formula, symmetry, functional, result, observed
ZrSiC2, P3m1, DFT-PBEsol, density 4.516 g/cm³; mean distance to the nearest neighbour 1.951 Å; lattice constant a 3.365 Å; lattice constant c 5.375 Å; mean distance from the Zr site to its 4 nearest neighbours 2.132 Å, -
tantalum molybdenum carbide TaMoC₂, "P3̄m1, no. 164", DFT-PBEsol, density 11.47 g/cm³; mean distance to the nearest neighbour 2.217 Å; lattice constant a 2.978 Å; lattice constant c 5.672 Å; mean distance from the Mo site to its 6 nearest neighbours 2.205 Å, -
NbCuRhAl, P4mm, DFT-r2SCAN, density 8.398 g/cm³; mean distance to the nearest neighbour 2.597 Å; lattice constant a 2.886 Å; lattice constant c 6.800 Å; mean distance from the Cu site to its 13 nearest neighbours 2.756 Å, -
body-centered cubic Li, -, DFT-PBEsol, density 0.571 g/cm³; mean distance to the nearest neighbour 2.970 Å; lattice constant a 3.429 Å; mean distance from the Li site to its 8 nearest neighbours 2.970 Å, "density 0.53 g/cm³ (bcc, 298 K), a = 3.509 Å (bcc, 293 K)"
HgBr2, R-3m, r²SCAN+D3(BJ), density 6.685 g/cm³; mean distance to the nearest neighbour 2.831 Å; lattice constant a 4.057 Å; lattice constant c 18.84 Å; mean distance from the Hg site to its 6 nearest neighbours 2.831 Å, "HgBr2 (rhombic, Cmc21): density 6.109 g/cm³ (298 K)"
PbHCl, "P4/nmm, no. 129", DFT-r2SCAN, density 6.989 g/cm³; mean distance to the nearest neighbour 2.633 Å; lattice constant a 4.038 Å; lattice constant c 7.099 Å; mean distance from the H site to its 4 nearest neighbours 2.416 Å, -
C14 YOs₂, "P6₃/mmc, no. 194", DFT-PBEsol, density 14.83 g/cm³; mean distance to the nearest neighbour 2.754 Å; lattice constant a 5.248 Å; lattice constant c 8.816 Å; mean distance from the Y site to its 16 nearest neighbours 3.138 Å, "a = 5.307, c = 8.79 Å (hexagonal Laves C14, MgZn2-type, 300 K, powder XRD)"
NbZr2CN2, P3m1, DFT-PBEsol, density 7.533 g/cm³; mean distance to the nearest neighbour 2.245 Å; lattice constant a 3.205 Å; lattice constant c 7.816 Å; mean distance from the Nb site to its 6 nearest neighbours 2.238 Å, -